| Crystal | Symmetry | System | measured | Method | Average volume per atom [A^3/atom] |
|---|---|---|---|---|---|
| Ba3Hf2PbO9 | P-3m1 | - | - | HSE06 hybrid DFT | 14.8 |
| Cs2 Se4 Tl1 V1 | I-42m | pressure: 2 GPa | - | MACE-MPA-0 (machine-learned potential) | 33.0 |
| W | P6/mmm | - | W (Im-3m): volume 15.85 Å³/atom (diffraction) | DFT-LDA | 15.8 |
| Li3 O4 U1 | I4/mmm | +3% uniaxial deformation along [100] | - | PET-OMat-S (machine-learned potential) | 10.8 |
| Ba2 Ca1 Ga1 O1 | P4/mmm | - | - | r2SCAN+D4 | 28.7 |
| At2 Cs1 K1 Se6 | R3 | - | - | GGA-PBEsol | 46.1 |
| C2 Si2 V3 W1 | P3m1 | - | - | PET-OMat-S (machine-learned potential) | 11.8 |
| NbPdSi | Pnma | - | - | GGA-PBEsol | 14.8 |
| ZrRuRhGa | F-43m | - | - | PET-OMat-S (machine-learned potential) | 15.7 |
| Al5 Zn3 | Cmmm | - | - | r2SCAN meta-GGA | 15.5 |
| Ta3Sb | Pm-3m | - | Ta3Sb (Pm-3n): volume 18.24 Å³/atom (diffraction) | rev-vdW-DF2 | 18.4 |
| Cu2 La1 O6 Y1 | R32 | - | - | GGA-PBEsol | 10.9 |
| Mo5 Ti3 | Im-3m | - | - | optB88-vdW | 15.7 |
| Sr3Sc2O5S | P4/mmm | - | - | N12 | 15.9 |
| B4P2AsSb | Amm2 | at 10 GPa | - | GGA-PBEsol | 12.7 |
| Ag1 Lu1 S1 Se1 | R-3m | under biaxial strain of +1.5% in the (11-20) plane | - | r2SCAN meta-GGA | 22.7 |